Simulation summary

r²SCANh run on MgSc2HfTe6 [No. 162] finished: average volume per atom = 30.4 Å³ per atom
r2SCAN run on cubic Sc2O3, nonmagnetic calculation finished: average volume per atom = 11.9 Å³ per atom [expt.: Sc2O3 (Ia-3): volume = 11.89 Å³/atom (296 K, diffraction)]
r2SCAN run on CaSF [No. 64] finished: average volume per atom = 17.2 Å³ per atom
r2SCAN run on RhIrB2 [Pmma] finished: average volume per atom = 10.3 Å³ per atom
r2SCAN run on GaAlO3 [No. 33] finished: average volume per atom = 9.6 Å³ per atom
r²SCAN+rVV10 run on Cs2Ge2Se5 [No. 121] finished: average volume per atom = 35.7 Å³ per atom
r²SCAN+rVV10 run on OsIr2 [No. 63] finished: average volume per atom = 14.0 Å³ per atom
r2SCAN run on CoIr3Ga4 [No. 229] finished: average volume per atom = 13.5 Å³ per atom